Q: What does PBE give for Ge2Ga2Te5 [No. 8]?
A: The volume is 29.0 Å³ per atom.

Task: estimate the PBE result for RbYCr2O6 [P4/mmm] (spins ferromagnetic).
Answer: density of states within about 0.4 eV of the Fermi level 0.381 states/eV per atom, spin polarisation near the Fermi level 97.98 % and largest spin moment on one atom 1.604 μB

Q: What does PBE give for MgZnSiO4 [No. 12] (-3% [010] uniaxial strain, lateral dimensions fixed) (remark: doubtful)?
A: The hole mass (harmonic mean over directions) is 3.188 m_e.

As measured, unstrained Sb2Se3 (Pnma) has a volume of 26.92 Å³/atom (diffraction).
Task: estimate the rev-vdW-DF2 result for orthorhombic Sb2Se3 [Pnma] (-2.25% biaxial strain in the (100) plane).
Answer: volume 26.9 Å³ per atom

Task: estimate the HSE06@PBE result for glaserite-type K3NaSe2O8 [No. 164] (+3% [1-100] uniaxial strain).
Answer: calculated smallest direct gap 5.928 eV

Q: What does SevenNet-l3i5 (machine-learned potential) give for SbRuO3 [No. 161]?
A: The elastic constant C44 is 58.00 GPa, the Poisson's ratio (Hill average) is 0.383, the longitudinal speed of sound in a polycrystal is 5.126 km/s, the transverse speed of sound in a polycrystal is 2.232 km/s and the elastic Debye temperature is 321.1 K.

Experimentally, CuTe (vulcanite, Pmmn) has a density of 7.1 g/cm³ (calculated from unit cell, X-ray).
Q: What does r2SCAN give for CuTe [No. 216]?
A: The density is 6.374 g/cm³, the mean distance to the nearest neighbour is 2.529 Å, the lattice constant a is 5.840 Å and the mean distance from the Te site to its 4 nearest neighbours is 2.529 Å.

Task: estimate the WC result for In2AlAs2Sb [P3m1] (at 2 GPa).
Answer: calculated band gap 0.00 eV

Q: What does WC give for Ga2Al2SbAs3 [No. 42] (under +1.8% shear between [001] and [010])?
A: The mean electron mass is 0.13 electron masses.

Q: What does SevenNet-0 (machine-learned potential) give for PbSnHfZrO6 [No. 216]?
A: The volume is 14.6 Å³ per atom.

When KMgF3 (Pm-3m) is measured, the bulk modulus is 75.6 GPa (perovskite, single crystal, 298 K, adiabatic, ultrasonic pulse).
Task: estimate the r2SCAN result for perovskite KMgF3 [No. 221].
Answer: bulk modulus 81 GPa

Task: estimate the PBEsol result for PbPdCo2O4 [P2/m] (+1.5% uniaxial strain along [010]).
Answer: lattice constant a 4.850 Å, lattice constant b 2.958 Å, lattice constant c 6.531 Å, density 9.049 g/cm³, mean distance to the nearest neighbour 1.968 Å and shortest distance from O to its first shell of neighbours 1.843 Å

Experimentally, Sc2O3 (Ia-3) has a density of 3.86 g/cm³ (calculated theoretical (pore-free) density).
Q: What does PBEsol give for Sc2O3 [R-3c]?
A: The lattice constant a is 5.312 Å, the lattice constant c is 14.13 Å, the density is 3.980 g/cm³, the mean distance to the nearest neighbour is 2.056 Å and the shortest distance from Sc to another atom is 2.056 Å.

Q: What does MACE-MPA-0 (machine-learned potential) give for Ni4In5Ga3 [No. 215]?
A: The lowest optical phonon at the zone centre (negative if imaginary) is 65.55 cm⁻¹.

Q: What does rVV10 give for AlB3N4 [C2/m] (+1% biaxial strain in the (001) plane, other dimensions held)?
A: The energy relative to the unstrained cell is 2.841 meV/atom and the mean in-plane stress, positive in tension is 4.647 GPa.

Q: What does PBE+D3(BJ) give for TiMoS2Se2 [No. 187]?
A: The lattice constant a is 3.292 Å, the lattice constant c is 12.04 Å, the density is 5.375 g/cm³ and the mean distance to the nearest neighbour is 2.476 Å.

Task: estimate the PBE result for PtIrAl [No. 156] (fixed PtCuAl cell).
Answer: density of states within about 0.2 eV of the Fermi level 0.361 states/eV per atom, mean Fermi velocity 7.221 10⁵ m/s, Drude plasma energy (mean over directions) 6.010 eV, Drude plasma energy (in the basal plane) 7.032 eV, Drude plasma energy (along c) 3.080 eV and resistivity times mean free path, ρλ (mean over directions) 10.31 10⁻¹⁶ Ω m²

Task: estimate the PBE result for Ge3As4 [I-43d] (remark: doubtful: it includes the strain energy of another functional's geometry).
Answer: energy relative to the P63/m structure -18.69 meV/atom

Task: estimate the PET-MAD-S 1.6 (machine-learned potential) result for Ag2HgGeS4 [No. 82].
Answer: elastic constant C44 19.32 GPa

Q: What does r2SCAN give for GaSi2 [No. 164] (fixed GaAl2 cell) (remark: doubtful)?
A: The mean Fermi velocity is 12.49 10⁵ m/s.

Task: estimate the PBEsol result for Al3As2Sb [No. 119] (fixed Ga3As2Sb cell).
Answer: elastic constant C33 98.58 GPa, elastic constant C44 45.00 GPa, Poisson's ratio (Hill average) 0.284, longitudinal speed of sound in a polycrystal 5.403 km/s, transverse speed of sound in a polycrystal 2.969 km/s and elastic Debye temperature 338.9 K

Task: estimate the r2SCAN+rVV10 result for SnReSe2Te2 [No. 6] (at 1.5 GPa).
Answer: volume 24.8 Å³ per atom

Q: What does MS2 give for Al8P3As5 [No. 6] (-1.2% [001] uniaxial strain)?
A: The mean electron mass is 0.32 electron masses.

Task: estimate the PBE result for Ga3As2Sb [No. 119] (remark: doubtful: so small a gap may close between the k-points).
Answer: calculated band gap 0.07 eV